Crystal  Space group  Case  Theory  Remark  Result  expt.
ordered Zn0.25Hg0.75P2  C2/m, monoclinic  +1.5% biaxial strain in (100), no Poisson relaxation  HSE06+D3(BJ)  doubtful: a control may not isolate what it is meant to, or may not be quite as described  DOS within ~0.4 eV of E_F 0.129 states/eV per atom  -
Mn2 Pt3 Zn1  P-3m1, trigonal  -  r2SCAN  not the ground state  DOS within ~0.4 eV of E_F 0.411 states/eV per atom; spin polarisation of the electronic states near the Fermi level -21.24 %; maximum local spin moment 4.099 Bohr magnetons  -
Ag7 La1 O12  Im-3, cubic  -  PBEsol  -  DOS within ~0.4 eV of E_F 0.340 states/eV per atom  -
Ag3 Se4 Te1  C2/m, monoclinic  ordering with C2/m symmetry, 42% of pairs unlike  r2SCAN  -  DOS within ~0.4 eV of E_F 0.425 states/eV per atom  -
Hf1 S1 Se2 Ta1 Te1  Pm, monoclinic  +1.2% (001) biaxial strain  r2SCAN+rVV10+SOC  -  DOS within ~0.4 eV of E_F 0.453 states/eV per atom  -
Y2MnS4  Cmc21  no spin  TM  -  DOS within ~0.4 eV of E_F 0.636 states/eV per atom  -
B3 N2 Zr6  C2/m, monoclinic  in the unit cell of Zr6C3N2  r2SCAN  -  DOS within ~0.4 eV of E_F 0.375 states/eV per atom  -
Ta4Te5S3  Cm  -  r2SCAN+rVV10  -  DOS within ~0.4 eV of E_F 0.588 states/eV per atom  -
Cd1 Mg6 Rh8 Zn1  Cmmm, orthorhombic  -  r2SCAN  -  DOS within ~0.4 eV of E_F 0.722 states/eV per atom  -
C2 Hf3 Te2 Ti1  P-3m1, trigonal  -  PBEsol  -  DOS within ~0.4 eV of E_F 0.264 states/eV per atom  -
Co2B  Fddd  spins ferromagnetic  r2SCAN  -  DOS within ~0.4 eV of E_F 0.728 states/eV per atom; spin polarisation of the electronic states near the Fermi level -58.41 %; maximum local spin moment 1.437 Bohr magnetons  Co2B (tetragonal I4/mcm): ordered moment = 0.76 μB (for Co, magnetization)
Ag5 Al6  Immm, orthorhombic  in the unit cell of Ir5Al6  TM  -  DOS within ~0.4 eV of E_F 0.235 states/eV per atom  -
Mo3 Nb1 S7 Se1  Cm, monoclinic  -  r2SCAN+D3(BJ)  -  DOS within ~0.4 eV of E_F 0.279 states/eV per atom  -
S5 Se3 Ta2 Ti2  P3m1, trigonal  at a pressure of 3 GPa  HSE06+D3(BJ)  -  DOS within ~0.4 eV of E_F 0.284 states/eV per atom  -
Mo2 O8 W1  P-3m1, trigonal  +3% (001) biaxial strain  rev-vdW-DF2  -  DOS within ~0.4 eV of E_F 0.324 states/eV per atom; energy relative to the unstrained structure 12.34 meV atom⁻¹; mean in-plane stress σ_∥ (positive = tensile) 4.144 GPa  -
Fe1 In5  I4/mcm, tetragonal  -  PBEsol  -  DOS within ~0.4 eV of E_F 0.664 states/eV per atom; spin polarisation of the electronic states near the Fermi level -46.37 %; isotropic shear modulus μ (Hill approximation) 23.42 GPa; E_VRH 62.17 GPa; elastic stiffness coefficient c11 89.42 GPa; elastic stiffness coefficient c12 39.61 GPa  -
Pt2 Se5 Ta2 Te3  P3m1, trigonal  -  optB88-vdW  -  DOS within ~0.4 eV of E_F 0.472 states/eV per atom  -
Cu4 Gd1 Sc1  Pmna, orthorhombic  -  PBEsol  -  DOS within ~0.4 eV of E_F 0.730 states/eV per atom; spin polarisation of the electronic states near the Fermi level -6.78 %; maximum local spin moment 7.020 Bohr magnetons  -
manganese mononitride  I4/mmm, tetragonal  +2% (100) biaxial strain  HSE06  -  DOS within ~0.4 eV of E_F 0.205 states/eV per atom; maximum local spin moment 3.636 Bohr magnetons  unstrained MnN (θ, tetragonally distorted rocksalt, I4/mmm): ordered moment = 3.3 μB (for Mn, 298 K, neutron powder diffraction)
C2 Hf1 N2 Ta1 Zr2  C2/m, monoclinic  -  PBEsol  -  DOS within ~0.4 eV of E_F 0.288 states/eV per atom  -
Mo1 N2 Zn1  P-6m2, hexagonal  -  r2SCAN  -  DOS within ~0.4 eV of E_F 0.359 states/eV per atom; relative energy E_rel (reference: P63/mmc ordering) 341.6 meV atom⁻¹  -
CuTlSeS  P-4  -  SCAN+rVV10  -  DOS within ~0.4 eV of E_F 0.172 states/eV per atom  -
Al1 Co7 Ru1 Ta3  P3m1, trigonal  -  LDA  -  DOS within ~0.4 eV of E_F 1.318 states/eV per atom; spin polarisation of the electronic states near the Fermi level -5.91 %; maximum local spin moment 0.298 Bohr magnetons  -
Mn1 Ni1 Rh1 Ta1  I-4m2, tetragonal  -  HSE06  doubtful: it relaxed to a cell whose proportions differ from the given one's by over 8%  DOS within ~0.4 eV of E_F 0.344 states/eV per atom; maximum local spin moment 4.257 Bohr magnetons  -